Relaxed structures from a DFT study of Pt on Ga's site in GaAs (F-43m)

They can include metastable forms, forms that only their symmetry keeps from distorting, and reference structures, such as a clean host or a free molecule. Many lattices were held, and may come from another functional.

A supercell with the defect (32 As, 31 Ga and 1 Pt atoms, charge +1), relaxed in r2SCAN:
64
Lattice="0 11.3437 0 -11.3437 0 0 0 0 11.3437" pbc="T T T"
Ga -5.672 0.002 0
Pt -0.001 0.005 -0.001
Ga -2.837 2.839 0.013
Ga -5.672 5.675 0
Ga 0 5.674 0
Ga -8.508 8.511 0.013
As -9.948 1.399 1.396
As -4.255 1.419 1.416
As -7.091 4.256 1.423
As -1.417 4.258 1.416
As -9.928 7.091 1.416
As -4.254 7.093 1.423
As -7.089 9.93 1.416
As -1.396 9.951 1.395
Ga -2.836 0.016 2.836
Ga -5.671 2.84 2.837
Ga -0.014 2.839 2.836
Ga -8.507 5.676 2.837
Ga -2.838 5.673 2.837
Ga -11.33 8.511 2.835
Ga -5.674 8.509 2.837
Ga -8.508 11.333 2.836
As -7.091 1.426 4.253
As -1.417 1.419 4.255
As -9.921 4.256 4.253
As -4.255 4.257 4.254
As -7.09 7.092 4.254
As -1.424 7.093 4.253
As -9.928 9.93 4.255
As -4.254 9.923 4.253
Ga -5.672 0.002 5.671
Ga 0 0.002 5.671
Ga -8.507 2.84 5.673
Ga -2.838 2.84 5.67
Ga -5.672 5.674 5.672
Ga 0 5.675 5.671
Ga -8.507 8.509 5.67
Ga -2.838 8.509 5.673
As -9.928 1.419 7.088
As -4.254 1.426 7.09
As -7.09 4.257 7.089
As -1.424 4.256 7.09
As -9.921 7.093 7.09
As -4.255 7.092 7.089
As -7.091 9.923 7.09
As -1.417 9.93 7.088
Ga -8.508 0.016 8.507
Ga -11.33 2.839 8.507
Ga -5.674 2.84 8.506
Ga -8.507 5.673 8.506
Ga -2.838 5.676 8.506
Ga -5.671 8.509 8.506
Ga -0.014 8.511 8.508
Ga -2.837 11.333 8.507
As -7.089 1.419 9.927
As -1.397 1.4 9.946
As -9.928 4.258 9.927
As -4.254 4.256 9.92
As -7.091 7.093 9.92
As -1.417 7.091 9.927
As -4.255 9.93 9.927
As -9.949 9.951 9.947
Ga -8.508 2.839 11.33
Ga -2.836 8.511 11.33

A supercell with the defect (108 As, 107 Ga and 1 Pt atoms, charge +1), relaxed in r2SCAN:
216
Lattice="0 17.0155 0 -17.0155 0 0 0 0 17.0155" pbc="T T T"
Ga -2.82 2.82 0.038
Ga -5.66 5.662 0.009
Ga -8.51 8.506 0.002
Ga -11.354 11.356 0.009
Ga -2.93 14.086 0.013
Ga -14.195 14.196 0.038
Pt -0.03 16.985 0.144
As -15.536 1.479 1.257
As -9.918 1.423 1.417
As -4.26 1.403 1.419
As -7.086 4.25 1.417
As -12.71 4.306 1.427
As -1.408 4.269 1.411
As -15.593 7.097 1.417
As -9.915 7.1 1.422
As -4.251 7.089 1.417
As -12.766 9.93 1.417
As -7.107 9.909 1.425
As -1.423 9.921 1.421
As -4.317 12.699 1.44
As -15.613 12.756 1.418
As -9.927 12.765 1.417
As -1.502 15.515 1.354
As -12.746 15.607 1.411
As -7.095 15.593 1.421
Ga -14.2 0.004 2.784
Ga -8.507 0.001 2.836
Ga -17.012 2.814 2.784
Ga -11.331 2.844 2.832
Ga -5.674 2.833 2.841
Ga -14.172 5.684 2.832
Ga -8.504 5.672 2.838
Ga -2.837 5.677 2.841
Ga -11.344 8.512 2.838
Ga -5.675 8.5 2.84
Ga 0.001 8.509 2.836
Ga -14.182 11.342 2.841
Ga -8.515 11.34 2.84
Ga -2.849 11.325 2.844
Ga -11.338 14.179 2.841
Ga -5.69 14.167 2.844
Ga -0.03 14.164 2.824
Ga -2.852 16.985 2.824
As -12.777 1.427 4.226
As -1.409 1.399 4.211
As -15.589 4.238 4.226
As -4.249 4.249 4.249
As -12.767 12.767 4.249
As -15.617 15.607 4.212
As -7.088 1.414 4.257
As -9.918 4.255 4.26
As -12.761 7.097 4.26
As -7.088 7.084 4.259
As -1.415 7.09 4.255
As -15.602 9.928 4.256
As -9.932 9.927 4.259
As -4.26 9.912 4.265
As -1.435 12.75 4.258
As -7.104 12.755 4.265
As -9.926 15.601 4.255
As -4.266 15.581 4.258
Ga -2.825 2.824 5.65
Ga -0.001 -0.001 5.657
Ga -14.181 2.835 5.665
Ga -8.502 2.834 5.675
Ga -11.342 5.674 5.672
Ga -5.668 5.666 5.675
Ga -0.003 5.66 5.658
Ga -14.182 8.513 5.675
Ga -8.509 8.507 5.673
Ga -2.837 8.501 5.68
Ga -11.35 11.348 5.675
Ga -5.677 11.339 5.677
Ga -0.006 11.342 5.675
Ga -14.192 14.191 5.65
Ga -8.515 14.178 5.68
Ga -2.843 14.173 5.676
Ga -11.356 17.013 5.658
Ga -5.674 17.01 5.675
As -15.6 1.416 7.08
As -9.931 1.418 7.084
As -4.242 1.412 7.078
As -7.082 4.249 7.094
As -1.413 4.242 7.078
As -12.762 4.254 7.085
As -15.598 7.085 7.083
As -9.925 7.091 7.092
As -4.251 7.08 7.096
As -12.767 9.934 7.094
As -7.094 9.922 7.094
As -1.42 9.922 7.095
As -15.603 12.773 7.078
As -9.935 12.764 7.096
As -4.259 12.757 7.096
As -12.774 15.603 7.078
As -7.093 15.596 7.095
As -1.417 15.598 7.08
Ga -14.183 0.005 8.504
Ga -2.829 -0.001 8.504
Ga -17.011 2.833 8.504
Ga -11.342 2.837 8.504
Ga -5.657 2.828 8.504
Ga -14.178 5.673 8.504
Ga -8.503 5.671 8.506
Ga -2.829 5.66 8.506
Ga -11.344 8.513 8.506
Ga -5.672 8.503 8.509
Ga -0.004 8.505 8.511
Ga -8.512 11.344 8.509
Ga -2.838 11.341 8.512
Ga -14.187 11.358 8.504
Ga -11.356 14.186 8.506
Ga -5.674 14.177 8.512
Ga -0.001 14.187 8.504
Ga -8.51 17.011 8.511
As -12.762 1.421 9.921
As -7.073 1.414 9.927
As -1.412 1.415 9.926
As -4.243 4.243 9.931
As -15.595 4.253 9.921
As -9.92 4.255 9.921
As -12.761 7.095 9.921
As -7.087 7.087 9.928
As -1.414 7.079 9.927
As -15.601 9.942 9.927
As -9.929 9.929 9.928
As -4.255 9.921 9.927
As -12.773 12.773 9.931
As -7.095 12.761 9.927
As -1.418 12.768 9.924
As -15.601 15.604 9.926
As -9.937 15.602 9.927
As -4.247 15.598 9.925
Ga -11.35 0.009 11.346
Ga -14.171 2.845 11.338
Ga -8.495 2.836 11.334
Ga -17.007 5.665 11.347
Ga -11.337 5.679 11.336
Ga -5.664 5.666 11.341
Ga -14.18 8.521 11.334
Ga -8.506 8.509 11.342
Ga -2.834 8.5 11.339
Ga -5.676 11.34 11.343
Ga -11.35 11.351 11.341
Ga -8.515 14.181 11.339
Ga -2.838 14.177 11.346
Ga -17.009 0.007 11.351
Ga -2.822 2.827 11.354
Ga -0.01 11.361 11.355
Ga -14.189 14.194 11.354
Ga -5.654 17.005 11.355
As -9.915 1.422 12.749
As -15.594 7.101 12.749
As -15.587 1.429 12.762
As -4.225 1.41 12.793
As -1.408 4.243 12.775
As -12.752 4.263 12.752
As -7.079 4.25 12.76
As -9.922 7.094 12.76
As -4.249 7.082 12.761
As -12.766 9.937 12.76
As -7.091 9.924 12.763
As -1.419 9.924 12.757
As -15.606 12.791 12.793
As -9.933 12.766 12.761
As -4.256 12.759 12.76
As -12.772 15.607 12.774
As -7.092 15.597 12.757
As -1.415 15.601 12.769
Ga -14.177 0.034 14.204
Ga -8.506 0.003 14.172
Ga -16.982 2.837 14.204
Ga -5.666 2.828 14.183
Ga -11.318 2.853 14.158
Ga -14.163 5.698 14.159
Ga -8.497 5.674 14.174
Ga -2.825 5.669 14.181
Ga -17.013 8.51 14.172
Ga -11.342 8.519 14.174
Ga -5.668 8.503 14.177
Ga -14.188 11.35 14.183
Ga -8.513 11.347 14.177
Ga -2.844 11.333 14.172
Ga -11.347 14.191 14.181
Ga -5.683 14.172 14.172
Ga -0.032 14.208 14.234
Ga -2.808 16.984 14.233
As -12.728 1.446 15.584
As -7.091 1.415 15.595
As -4.232 4.233 15.595
As -15.57 4.287 15.584
As -9.913 4.264 15.592
As -12.752 7.103 15.592
As -7.08 7.084 15.596
As -1.414 7.095 15.593
As -15.6 9.925 15.595
As -9.932 9.935 15.596
As -4.259 9.92 15.596
As -1.439 12.75 15.609
As -12.782 12.784 15.595
As -7.096 12.757 15.596
As -9.921 15.601 15.593
As -4.267 15.577 15.609
As -1.325 1.381 15.662
As -15.634 15.692 15.661
Ga -11.331 0.013 17.005
Ga -8.504 2.839 17.01
Ga -14.088 2.927 16.983
Ga -17.002 5.684 17.005
Ga -11.315 5.701 17.003
Ga -14.176 8.511 17.01
Ga -2.836 8.507 17.012
Ga -5.706 11.31 17.012
Ga -0.008 11.333 17.013
Ga -8.508 14.18 17.012
Ga -5.683 17.008 17.013

A supercell with the defect (32 As, 31 Ga and 1 Pt atoms, charge +1), relaxed in HSE06 with r2SCAN's correction to the forces for the k-mesh:
64
Lattice="0 11.3332 0 -11.3332 0 0 0 0 11.3332" pbc="T T T"
Ga -2.851 2.849 0.043
Ga -8.483 8.483 0.042
Pt -11.265 0.068 0.117
As -1.442 9.894 1.248
As -4.274 1.42 1.416
As -9.81 1.52 1.355
As -7.038 4.295 1.438
As -1.408 4.251 1.423
As -9.912 7.06 1.415
As -4.263 7.07 1.43
As -7.081 9.925 1.423
Ga -8.485 0.029 2.822
Ga -2.812 0.025 2.777
Ga -11.304 2.846 2.821
Ga -2.829 5.663 2.839
Ga -11.308 8.524 2.775
Ga -5.67 8.503 2.839
Ga -5.663 2.84 2.855
Ga -8.493 5.67 2.854
As -1.392 1.409 4.213
As -1.413 7.103 4.227
As -9.924 9.941 4.213
As -4.231 9.919 4.228
As -7.079 1.432 4.272
As -4.236 4.248 4.262
As -9.901 4.253 4.271
As -7.085 7.096 4.262
Ga -2.814 2.813 5.649
Ga -8.52 8.518 5.649
Ga -5.663 0.003 5.673
Ga -8.503 2.83 5.698
Ga -11.329 5.67 5.672
Ga -5.668 5.664 5.664
Ga -2.835 8.497 5.659
Ga -0.009 11.324 5.659
As -9.936 1.397 7.102
As -4.229 1.412 7.084
As -1.41 4.209 7.095
As -7.08 4.253 7.091
As -9.921 7.104 7.085
As -4.255 7.077 7.072
As -7.123 9.922 7.094
As -1.421 9.912 7.083
Ga -5.658 2.824 8.485
Ga -2.841 5.639 8.473
Ga -8.51 5.674 8.485
Ga -5.694 8.491 8.473
Ga -0.04 8.487 8.514
Ga -2.848 11.292 8.513
Ga -8.544 0.003 8.558
Ga -11.33 2.785 8.56
As -7.073 1.417 9.914
As -4.25 4.239 9.905
As -9.916 4.258 9.915
As -1.439 7.046 9.9
As -7.094 7.082 9.905
As -4.289 9.893 9.899
As -1.454 1.324 10.018
As -10.005 9.884 10.016
Ga -8.404 2.928 11.292
Ga -5.654 5.679 11.319
Ga -0.009 5.663 11.329
Ga -2.893 8.441 11.28
Ga -5.67 11.324 11.329

A supercell with the defect (32 As, 31 Ga and 1 Pt atoms, charge +1), relaxed in PBEsol with r2SCAN's correction to the forces for the k-mesh:
64
Lattice="0 11.3667 0 -11.3667 0 0 0 0 11.3667" pbc="T T T"
Ga -5.684 0 0
Pt 0 0 0
Ga -2.839 2.838 0.009
Ga -5.684 5.683 0
Ga 0 5.683 0
Ga -8.528 8.528 0.009
As -9.977 1.389 1.389
As -4.261 1.419 1.418
As -7.104 4.262 1.426
As -1.418 4.262 1.418
As -9.948 7.105 1.418
As -4.261 7.105 1.426
As -7.105 9.949 1.418
As -1.389 9.978 1.389
Ga -2.839 0.009 2.839
Ga -5.682 2.842 2.843
Ga -0.01 2.838 2.839
Ga -8.524 5.685 2.843
Ga -2.843 5.681 2.843
Ga -11.358 8.528 2.839
Ga -5.685 8.524 2.843
Ga -8.528 11.357 2.839
As -7.104 1.427 4.261
As -1.418 1.419 4.261
As -9.94 4.262 4.261
As -4.262 4.263 4.262
As -7.104 7.104 4.262
As -1.426 7.105 4.261
As -9.948 9.949 4.261
As -4.261 9.941 4.261
Ga -5.684 0 5.684
Ga 0 0 5.684
Ga -8.524 2.842 5.685
Ga -2.843 2.842 5.682
Ga -5.684 5.683 5.684
Ga 0 5.683 5.684
Ga -8.524 8.524 5.682
Ga -2.843 8.524 5.685
As -9.948 1.419 7.105
As -4.261 1.427 7.104
As -7.104 4.263 7.104
As -1.426 4.262 7.104
As -9.94 7.105 7.104
As -4.262 7.104 7.104
As -7.104 9.941 7.104
As -1.418 9.949 7.105
Ga -8.528 0.009 8.528
Ga -11.358 2.838 8.528
Ga -5.685 2.842 8.524
Ga -8.524 5.681 8.524
Ga -2.843 5.685 8.524
Ga -5.682 8.524 8.524
Ga -0.01 8.528 8.528
Ga -2.839 11.357 8.528
As -7.105 1.419 9.948
As -9.948 4.262 9.948
As -4.261 4.262 9.94
As -7.104 7.105 9.94
As -1.418 7.105 9.948
As -4.261 9.949 9.948
As -1.389 1.389 9.977
As -9.977 9.978 9.977
Ga -8.528 2.838 11.358
Ga -2.839 8.528 11.358
